HISS+SOC gives Tl2HgSiSe4 (I-42m) (at 0.5 GPa) a calculated band gap of 1.3 eV.
DD-r2SCANH predicts that RbCu2AgTeSe (Cm) has a calculated band gap of 3.0 eV.
HSE06 hybrid DFT predicts that CsScCdCl6 (P312, trigonal) has a calculated band gap of 5.2 eV.
mTASK gives HgBiOTe (Cmme, orthorhombic) (under 1.5 GPa) a calculated band gap of 0.0 eV.
r2SCAN+D3(BJ) gives Hg4ZnSe2Te3 (Imm2, orthorhombic) a calculated band gap of 0.0 eV.
SCAN0 predicts that CuInTeS (Cc, monoclinic) has a calculated band gap of 1.8 eV.
r2SCAN meta-GGA gives LiAgGa2Te4 (I-42m, tetragonal) a calculated band gap of 0.7 eV.
DFT-LDA gives Mg5Se2Te3 (I-4m2, tetragonal) (+1.6% axial strain along [001] at fixed cross-section) a calculated band gap of 1.9 eV.
HSE06 hybrid DFT predicts that AlInNb2O8 (Cm) has a calculated band gap of 4.8 eV.
In experiments on SrZn2Ge2 (I4/mmm), the band gap is 0 eV (metallic, no gap). rVV10 predicts that SrZn2Ge2 (C2/m, monoclinic) has a calculated band gap of 0.0 eV.
OFR2 gives Ta3NbTi2C6 (P3m1, trigonal) a calculated band gap of 0.0 eV.
DSH predicts that KAlO2 (C2, monoclinic) has a calculated band gap of 8.0 eV.